First-principles data

formula  symmetry  system  method  result  expt.
Hf6ZrTiP2  P4/mmm  -  HSE06 hybrid DFT  mean density of states in a window of roughly ±0.2 eV centred on E_F 0.484 states/eV per atom; spin polarization P close to the Fermi level -5.53 %; highest spin magnetic moment among all atomic sites 1.766 μB  -
Al₃Te₄  C2/m  -  r2SCAN meta-GGA  mean density of states in a window of roughly ±0.2 eV centred on E_F 0.203 states/eV per atom  -
K₂CdCl₄  C2/m  -  DFT (PBEsol)  calculated VBM–CBM gap 3.55 eV  -
C₅H₁₄ClN₃  P2₁/c  under an applied pressure of 2 GPa  rVV10  V/N 7.7 Å³/atom  C5H14ClN3 (P21/c) at ambient pressure: volume = 8.91 Å³/atom (120 K, diffraction)